First-principles data

Crystal & Space group & Case & experimental value & Method & Theoretical smallest direct gap [eV] \\
\hline
Fe2GeO4 & Fd-3m & on the r2SCAN+U structure & optical gap 2.3 eV (spinel, single crystal, approximate, optical absorption edge) & r²SCAN0 & 3.23 \\
Tl$_2$TeI$_6$ & #14 & lattice parameters and atomic positions from r2SCAN+rVV10 & optical gap 1.47 eV (optical) & CAM-B3LYP & 4.46 \\
olivine-type Mg$_2$GeSe$_4$ & - & structure from r2SCAN relaxation & band gap 2.02 eV (orthorhombic, single crystal) & LC-ωPBE & 7.25 \\
Li2In2SiSe6 & Cc & on the r2SCAN+rVV10 structure & band gap 2.54 eV (powder) & HSE06 hybrid DFT & 2.46 \\